Computed values

1. PtZr₃ in Cmcm, orthorhombic: r2SCAN meta-GGA lowest optical phonon frequency at Γ (imaginary shown as negative) 68.09 cm-1
2. CdCu₂SiTe₄ in Ama2, orthorhombic, +2.25% shear deformation between [100] and [010]: GGA-PBEsol (remark: doubtful: the gap is so narrow that the bands may be inverted) hole conductivity effective mass (directional harmonic mean) 0.097 m₀
3. PICl₆ in P-42₁m, tetragonal: SevenNet-l3i5+D3(BJ) (machine-learned potential) volume 31 A^3/atom
4. Mg₂GeSiO₆ in Cc, monoclinic, +2.4% uniaxial deformation along [001], cell otherwise fixed: PBE0@PBE calculated energy band gap 6.0 eV
5. GaSc₂YC in P4/mmm, tetragonal: DFT-LDA density of states within about 0.2 eV of the Fermi energy 0.287 states/eV per atom
6. SnMg₂Se₄ in I-42m, tetragonal: SG4 bulk modulus B_0 24 GPa
7. Ta₂NbZrGe₂ in P4mm, tetragonal: DFT-LDA (remark: doubtful: it includes the strain energy of another functional's geometry) heat of formation -0.5 eV atom⁻¹
8. ordered Si₀.₅Sn₀.₅ in P6₃mc, hexagonal: WC (remark: doubtful: the gap is so narrow that the bands may be crossed or inverted) calculated energy band gap 0.1 eV
9. CdTa₃N in Cmcm, orthorhombic: MACE-MPA-0 (machine-learned potential) bulk modulus B_0 187 GPa
10. NiGe₂SeTe₂ in I4/mmm, tetragonal: SOGGA11 (remark: not the ground state; doubtful) calculated energy band gap 0.0 eV
11. RbPbRhF6 in F-43m: r2SCAN meta-GGA calculated energy band gap 2.5 eV
12. Cd₂Cu₂Ba₂S₅ in C2/m, monoclinic: r2SCAN meta-GGA bulk modulus B_0 49 GPa
13. CsRb3Pd2H8 in P-4, at 4 GPa: MACE-MPA-0 (machine-learned potential) volume 19 A^3/atom
14. Cr₈V₃Ti in P-4m2, tetragonal: r2SCAN meta-GGA (remark: doubtful: a missing or small moment may come from starting with too little spin, or none) heat of formation 0.2 eV atom⁻¹
15. Hg4S2SeTe in P-4m2: GGA-PBEsol bulk modulus B_0 52 GPa
16. SnGe₂SiSe₈ in P-4, tetragonal: GGA-PBEsol (remark: without LO-TO splitting) highest phonon wavenumber at q = 0 (without LO–TO splitting) 430 cm-1
17. V₂NbSi in Ama2, orthorhombic: r2SCAN meta-GGA Θ_D (elastic) 455.9 K
18. Fr8Pd4Bi3Sb in Imm2: GGA-PBEsol calculated energy band gap 0.0 eV
19. CdAlLi₆Ca₈ in Cmmm, orthorhombic: r2SCAN meta-GGA density of states within about 0.4 eV of the Fermi energy 0.734 states/eV per atom
20. WNbTaHfSi₂ in Ama2, orthorhombic: PET-MAD-S 1.6 (machine-learned potential) volume 16 A^3/atom
21. C₂₄H₅₆BiI₉N₄ in P-1, triclinic, uniaxial [010] strain of -1.5%: HSE06 hybrid DFT calculated E_g (direct) 2.921 eV, hole conductivity effective mass (directional harmonic mean) 3.057 m₀, E(ε) − E(0) 0.145 meV atom⁻¹; vs experiment: unstrained C24H56BiI9N4 (P-1): optical gap = 1.58 eV (absorption onset)
22. spinel Mg₂GeO₄, at 2.5 GPa: WC volume 10 A^3/atom; vs experiment: Mg2GeO4 (Fd-3m) at ambient pressure: volume = 10.01 Å³/atom (diffraction)
23. CdHgSe2 in I-42d: HSE06 hybrid DFT calculated energy band gap 0.6 eV
24. K4Ag3AuZr2S8 in C2: GGA-PBEsol minimum first-shell coordination distance d_min of S 2.417 Å, longest S bond length in the first coordination shell 2.550 Å
25. Co₂AgSbTe₄ in I-42m, tetragonal: SevenNet-l3i5 (machine-learned potential) lowest optical phonon frequency at Γ (imaginary shown as negative) 11.88 cm-1
26. InPd₆Gd₂ in P-3m1, trigonal, uniaxial [0001] strain of -0.75%: HSE06 hybrid DFT (remark: doubtful) density of states within about 0.2 eV of the Fermi energy 0.278 states/eV per atom
27. Rb2TeCl4I2 in I4/m: HSE06 hybrid DFT m_e* 0.74 m₀
28. C₄H₆Cl₁₀Si₄ in P-1, triclinic, at 8 GPa: DD-RSH-CAM calculated energy band gap 7.4 eV
29. wurtzite ZnPo, +1% (0001) biaxial strain: r2SCAN0 volume 32 A^3/atom; vs experiment: unstrained ZnPo (F-43m): volume = 31.39 Å³/atom (diffraction)
30. AlAgMg₂Te₄ in I-42m, tetragonal, (100) biaxial strain, ε_∥ = -1.5%, ε_⊥ = 0: HSE06 hybrid DFT calculated energy band gap 2.7 eV
31. Sn₆Ge₅Si in P3m1, trigonal: r2SCAN meta-GGA volume 29 A^3/atom
32. SnPt₆Ta in P4/mmm, tetragonal, (001) biaxial strain, ε_∥ = -4.5%, ε_⊥ = 0: DFT-LDA density of states within about 0.2 eV of the Fermi energy 0.573 states/eV per atom